Computed values

Q: What does PBE+D3(BJ) give for the vanadium tin sulfide VSn2S6 (C2/m)?
A: The E_f is -0.60 eV atom⁻¹.

Q: What does PW91 give for δ-tungsten mononitride (remark: doubtful: it includes the strain energy of another functional's geometry)?
A: The E_f is -0.30 eV atom⁻¹.
In experiments on it, the formation enthalpy is -0.127 eV/atom (δ, WC-type, 298 K).

Task: estimate the DFT (PBEsol) result for the platinum palladium silicide PtPdSi2 (P21/m) (remark: doubtful: it includes the strain energy of another functional's geometry).
Answer: E_f -0.68 eV atom⁻¹

Task: estimate the DFT (PBEsol) result for the aluminum zirconium oxide Al2ZrO5 (Cmcm).
Answer: E_f -3.20 eV atom⁻¹

Q: What does vdW-DF-C09 give for 1T-PtSSe (remark: doubtful: it includes the strain energy of another functional's geometry)?
A: The E_f is -0.44 eV atom⁻¹.

Task: estimate the SevenNet-l3i5 (machine-learned potential) result for Si5Ge11 (Pm).
Answer: E_f 0.02 eV atom⁻¹

Q: What does DFT (PBEsol) give for MnP-type nickel monosilicide (Pnma) (remark: doubtful: it includes the strain energy of another functional's geometry)?
A: The E_f is -0.56 eV atom⁻¹.
When it is measured, the formation enthalpy is -86.3 kJ/mol, or -0.447 eV/atom.

Q: What does DFT (PBEsol) give for the titanium nickel silicide TiNiSi2 (Pmmn)?
A: The E_f is -0.59 eV atom⁻¹.

Q: What does DFT (PBE) give for the lanthanum rhodium arsenide LaRh2As2 (P4/nmm)?
A: The E_f is -0.95 eV atom⁻¹.

Q: What does DFT (PBEsol) give for RuNi6Al7 (P4/mmm) (remark: doubtful: it includes the strain energy of another functional's geometry)?
A: The E_f is -0.66 eV atom⁻¹.

Q: What does DFT (PBE) give for the barium strontium hafnium oxide BaSrHf2O6 (I-42m)?
A: The E_f is -3.37 eV atom⁻¹.

Q: What does DFT (PBE) give for PtPd3Se4S4 (P-1) (remark: doubtful: it relaxed to a cell whose proportions differ from the given one's by over 8%)?
A: The E_f is -0.26 eV atom⁻¹.